Calculations on rhombohedral Hf2NSc (R3m, No. 160) with PET-OMAD-S (machine-learned potential) (remark: without LO-TO splitting) yield a highest zone-center phonon of 511 cm⁻¹.

Calculations on SnTiF6 (Fm-3m) with SevenNet-0 (machine-learned potential) (remark: without LO-TO splitting) yield a highest zone-center phonon of 534 cm⁻¹.

With PBEsol, we obtain for orthorhombic As3Ga5InP3 (Pmm2, No. 25) (remark: without LO-TO splitting) a highest zone-center phonon of 366 cm⁻¹.

With MACE-MPA-0 (machine-learned potential), we obtain for rhombohedral Bi6O8Te (R-3, No. 148) (remark: without LO-TO splitting) a highest zone-center phonon of 513 cm⁻¹.

Calculations on tetragonal Ni5Ru4 (I4/mmm, No. 139) with SevenNet-l3i5 (machine-learned potential) (remark: without LO-TO splitting) yield a highest zone-center phonon of 250 cm⁻¹.

With PET-OMat-S (machine-learned potential), we obtain for cubic CoNbV4 (F-43m, No. 216) (remark: without LO-TO splitting) a highest zone-center phonon of 394 cm⁻¹.

With rev-vdW-DF2, we obtain for monoclinic Al2S4Te (C2/m, No. 12) (remark: without LO-TO splitting) a highest zone-center phonon of 519 cm⁻¹.

With MACE-MPA-0 (machine-learned potential), we obtain for tetragonal AlFe2GaIr4 (P4/mmm, No. 123) (remark: without LO-TO splitting) a highest zone-center phonon of 309 cm⁻¹.

Calculations on hexagonal CsPo (P6_3/mmc, No. 194) with PET-MAD-S 1.6 (machine-learned potential) (remark: without LO-TO splitting) yield a highest zone-center phonon of 66 cm⁻¹.

With r2SCAN, we obtain for CaAuZn3 (I4mm) (remark: without LO-TO splitting) a highest zone-center phonon of 195 cm⁻¹.

With PET-OMat-S+D3(BJ) (machine-learned potential), we obtain for hexagonal AsIn (P6_3mc, No. 186) (lattice parameters set to InSb values) (remark: without LO-TO splitting) a highest zone-center phonon of 157 cm⁻¹. Measurements on unstrained AsIn (F-43m) find a highest zone-centre phonon of 216.3 cm⁻¹ (Raman line scan).

With PET-MAD-S 1.6 (machine-learned potential), we obtain for tetragonal CuGa2PSe2 (I-4m2, No. 119) (remark: without LO-TO splitting) a highest zone-center phonon of 354 cm⁻¹.

Calculations on hexagonal SSeSn (P6_3mc, No. 186) with r2SCAN+D3(BJ) (remark: without LO-TO splitting) yield a highest zone-center phonon of 331 cm⁻¹.

Calculations on Ru2FeNiAl4 (P4mm) with PET-OMat-S (machine-learned potential) (remark: without LO-TO splitting) yield a highest zone-center phonon of 344 cm⁻¹.

With PBEsol, we obtain for cubic CrH6Rb3 (Fm-3m, No. 225) (remark: without LO-TO splitting) a highest zone-center phonon of 1600 cm⁻¹.

With MACE-MPA-0 (machine-learned potential), we obtain for orthorhombic AgI3Pb (Cmcm, No. 63) (remark: without LO-TO splitting) a highest zone-center phonon of 111 cm⁻¹.

With PET-OMat-S (machine-learned potential), we obtain for Sn5S2SeTe2 (C2/m) (remark: without LO-TO splitting) a highest zone-center phonon of 163 cm⁻¹.

Calculations on orthorhombic Ag2HfRb2Se4 (C222, No. 21) with PBEsol (remark: without LO-TO splitting) yield a highest zone-center phonon of 239 cm⁻¹.

Calculations on hexagonal Al6Ga2Mn (P-62m, No. 189) with MACE-MPA-0 (machine-learned potential) (remark: without LO-TO splitting) yield a highest zone-center phonon of 298 cm⁻¹.

With PBEsol, we obtain for trigonal C5NNb6 (P-31m, No. 162) (remark: without LO-TO splitting) a highest zone-center phonon of 733 cm⁻¹.

Calculations on tetragonal Co4GePt4 (I4/mmm, No. 139) with PBEsol (remark: without LO-TO splitting) yield a highest zone-center phonon of 249 cm⁻¹.

With MACE-MPA-0+D3(BJ) (machine-learned potential), we obtain for tetragonal GdO4Sb (I4_1/a, No. 88) (remark: without LO-TO splitting) a highest zone-center phonon of 702 cm⁻¹.

Calculations on triclinic C14H22Cl2Cu2N4O2 (P-1, No. 2) (4 GPa) with rVV10 (remark: without LO-TO splitting) yield a highest zone-center phonon of 3218 cm⁻¹.

With PET-OMAD-S (machine-learned potential), we obtain for monoclinic C3Sn7 (Cm, No. 8) (remark: without LO-TO splitting) a highest zone-center phonon of 1495 cm⁻¹.

With SevenNet-l3i5+D3(BJ) (machine-learned potential), we obtain for triclinic C22H24S4 (P-1, No. 2) (remark: without LO-TO splitting) a highest zone-center phonon of 3160 cm⁻¹.

With PET-OMat-S (machine-learned potential), we obtain for monoclinic Cd2Cu2MgO5 (Cm, No. 8) (remark: not the ground state; without LO-TO splitting) a highest zone-center phonon of 525 cm⁻¹.

Calculations on monoclinic Nb5Ta2 (C2/m, No. 12) with SevenNet-0 (machine-learned potential) (remark: without LO-TO splitting) yield a highest zone-center phonon of 142 cm⁻¹.

Calculations on orthorhombic Se4Sn5Te (Immm, No. 71) with PET-OMat-S (machine-learned potential) (remark: without LO-TO splitting) yield a highest zone-center phonon of 141 cm⁻¹.

Calculations on AuSnSb (F-43m) with vdW-DF-cx (remark: without LO-TO splitting) yield a highest zone-center phonon of 100 cm⁻¹.

Calculations on tetragonal Au3BaSi (P4/nmm, No. 129) with PBEsol (remark: without LO-TO splitting) yield a highest zone-center phonon of 316 cm⁻¹.

With SevenNet-l3i5 (machine-learned potential), we obtain for tetragonal Ge4Ni2VZr (P4mm, No. 99) (remark: without LO-TO splitting) a highest zone-center phonon of 281 cm⁻¹.

With PBEsol, we obtain for tetragonal B2NP (I-42d, No. 122) (remark: without LO-TO splitting) a highest zone-center phonon of 924 cm⁻¹.